DFT results

Mo4Nb in R-3m, No. 166 by PBEsol (remark: without LO-TO splitting) -> highest Γ-point phonon frequency 251 cm-1
AgNi2Sn in P4/mmm, No. 123 by PBEsol (remark: without LO-TO splitting) -> highest Γ-point phonon frequency 223 cm-1
GaO (gallium monoxide) in Immm, No. 71, at a pressure of 8 GPa by PBEsol (remark: without LO-TO splitting) -> highest Γ-point phonon frequency 606 cm-1
Li3TaO4 (lithium orthotantalate) in C2/m, No. 12 by PBEsol (remark: without LO-TO splitting) -> highest Γ-point phonon frequency 746 cm-1
O6Sc2SrTi in P-3m1, No. 164 by PET-OMat-S (machine-learned potential) (remark: without LO-TO splitting) -> highest Γ-point phonon frequency 777 cm-1
ordered HgBr1.5I0.5 in Cm, No. 8, at a pressure of 1 GPa by LDA (remark: doubtful: it relaxed to a cell whose proportions differ from the given one's by over 8%; without LO-TO splitting) -> highest Γ-point phonon frequency 151 cm-1
HfGe2 (hafnium digermanide) in Fddd, No. 70 by PBEsol (remark: without LO-TO splitting) -> highest Γ-point phonon frequency 245 cm-1
ordered HfSi1.5Ge2.5 in R3m, No. 160 by PET-OMat-S (machine-learned potential) (remark: without LO-TO splitting) -> highest Γ-point phonon frequency 361 cm-1
Pt2ScZn in I4/mmm, No. 139 by PBEsol (remark: without LO-TO splitting) -> highest Γ-point phonon frequency 272 cm-1
AuLaO2 in R-3m, No. 166, keeping the AgLaO2 lattice by optPBE-vdW (remark: without LO-TO splitting) -> highest Γ-point phonon frequency 579 cm-1
AgCuGa2O4 in P-6m2, -2.4% biaxial strain in the (0001) plane by PBEsol (remark: without LO-TO splitting) -> highest Γ-point phonon frequency 735 cm-1
Ti3MoCuNi in I4/mmm, +2% biaxial strain in the (110) plane by CHGNet 0.3.0 (machine-learned potential) (remark: without LO-TO splitting) -> highest Γ-point phonon frequency 194 cm-1
As7BIn6 in R3m, No. 160 by r2SCAN (remark: without LO-TO splitting) -> highest Γ-point phonon frequency 616 cm-1
NiRuY2Zn in Imm2, No. 44, +2% biaxial strain parallel to (001) by r2SCAN (remark: without LO-TO splitting) -> highest Γ-point phonon frequency 195 cm-1
Sr2Hf3S8 in C2/m, at 2 GPa by r2SCAN (remark: without LO-TO splitting) -> highest Γ-point phonon frequency 370 cm-1
Cs2HfCl4Br2 in C2/m by PET-OMAD-S (machine-learned potential) (remark: without LO-TO splitting) -> highest Γ-point phonon frequency 302 cm-1
Cd2MnS3 in P63mc, No. 186 by PBEsol (remark: not the ground state; without LO-TO splitting) -> highest Γ-point phonon frequency 322 cm-1
Al4CoRh2 in R-3m, No. 166 by r2SCAN (remark: without LO-TO splitting) -> highest Γ-point phonon frequency 355 cm-1
AuLiTe in F-43m, No. 216 by LDA (remark: without LO-TO splitting) -> highest Γ-point phonon frequency 241 cm-1
Cl6SiTl2 in Fm-3m, No. 225 by PBEsol (remark: without LO-TO splitting) -> highest Γ-point phonon frequency 413 cm-1
GaRh7 in Fm-3m, No. 225, +2.4% strain along [001], no Poisson relaxation by r2SCAN (remark: without LO-TO splitting) -> highest Γ-point phonon frequency 249 cm-1
CoRu2 in P63/mmc, No. 194 by SevenNet-l3i5 (machine-learned potential) (remark: without LO-TO splitting) -> highest Γ-point phonon frequency 235 cm-1
AuInS2 in R-3m, No. 166 by PET-OMAD-S (machine-learned potential) (remark: without LO-TO splitting) -> highest Γ-point phonon frequency 418 cm-1
SnBr2 (tin(II) bromide) in C2/m, No. 12, at a pressure of 6 GPa by r²SCAN+rVV10 (remark: without LO-TO splitting) -> highest Γ-point phonon frequency 180 cm-1
Cs2Cd2F4BrCl in I4mm, on the lattice of Rb2Cd2F4BrCl by r2SCAN (remark: without LO-TO splitting) -> highest Γ-point phonon frequency 450 cm-1
CuIn4Ni in P4/mmm, No. 123, at a pressure of 1.5 GPa by HSE06 (remark: without LO-TO splitting) -> highest Γ-point phonon frequency 194 cm-1
InK2O4Sc in P2/m, No. 10 by PBEsol (remark: without LO-TO splitting) -> highest Γ-point phonon frequency 509 cm-1
CdHg4SeTe4 in R3m, No. 160, +1.5% biaxial strain parallel to (11-20) by r2SCAN (remark: without LO-TO splitting) -> highest Γ-point phonon frequency 172 cm-1
ZnP2 (zinc diphosphide) in P63/mmc, No. 194, keeping the HgP2 lattice by HSE06 (remark: doubtful: it relaxed to a cell whose proportions differ from the given one's by over 8%; without LO-TO splitting) -> highest Γ-point phonon frequency 541 cm-1
AuKSe2 in P4/mbm, No. 127, -2% biaxial strain parallel to (100) by HSE06 (remark: without LO-TO splitting) -> highest Γ-point phonon frequency 239 cm-1; vs experiment: unstrained AuKSe2 (P4/mbm): highest zone-centre phonon 231 cm⁻¹ (far-infrared absorption)
Mo2NiRh3 in P-6m2, No. 187 by PET-OMat-S (machine-learned potential) (remark: without LO-TO splitting) -> highest Γ-point phonon frequency 248 cm-1
Cu2Ag3 in Immm by EAM (force field) (remark: without LO-TO splitting) -> highest Γ-point phonon frequency 193 cm-1